Calculated properties

HfAl5 (Cmmm), +1% uniaxial strain along [001] / PET-OMat-S (machine-learned potential) / lowest Γ-point phonon frequency excluding acoustic modes (imaginary reported as negative): 154.0 cm-1
Ti4NbCo5 (P4/mmm), under 4.5 GPa / r²SCAN / average volume per atom: 13.3 Å3/atom
hexagonal gallium sesquisulfide, (0001) biaxial strain, ε = +2% / MACE-MPA-0 (machine-learned potential) / average volume per atom: 23.7 Å3/atom; vs lab value: unstrained Ga2S3 (Cc): volume = 21.34 Å³/atom (294 K, diffraction)
SnGe5P6 (Cm), at 1.5 GPa / rVV10 / average volume per atom: 22.7 Å3/atom
Y2Si3 (Fdd2), in the Sc2Si3 lattice / r²SCAN / electrical resistivity at 300 K: 30.0 μΩ cm
Rb3RhH6 (Fm-3m), under uniaxial strain of -2.4% in the [110] direction / PBEsol / static k value: 8.1
Pd7In (Fm-3m) / vdW-DF-C09 / average volume per atom: 15.2 Å3/atom
WPd4 (R-3m) / PBEsol+DMFT / largest screened d-shell local moment in the paramagnetic phase: 0.054 μB / max. d-shell μ_inst: 0.794 μB / QP mass enhancement: 1.079
HfNH (F-43m) / PBEsol / calculated minimum direct band gap: 2.159 eV
YRhIn2 (Cmcm) / CHGNet 0.3.0 (machine-learned potential) / lowest Γ-point phonon frequency excluding acoustic modes (imaginary reported as negative): 40.44 cm-1
Ta2Si (ditantalum silicide) (I4/mcm) / r²SCAN / lowest Γ-point phonon frequency excluding acoustic modes (imaginary reported as negative): 110.1 cm-1
ScRh3B2 (P6/mmm) / HISS / calculated band gap E_g: 0.00 eV
YPd2ZnGa2 (P-3m1) / WC (remark: doubtful: it includes the strain energy of another functional's geometry) / formation energy from the elements: -0.72 eV atom⁻¹
ZnTe (F-43m) / LDA / average volume per atom: 27.1 Å3/atom; vs lab value: volume = 28.08 Å³/atom (diffraction)
IrPdCuGa (F-43m), under 5 GPa / PET-OMat-S (machine-learned potential) (remark: without LO-TO splitting) / ω_max(Γ): 218 cm-1
D019 MoCo3 (P63/mmc) / MACE-MPA-0 (machine-learned potential) (remark: without LO-TO splitting) / ω_max(Γ): 233 cm-1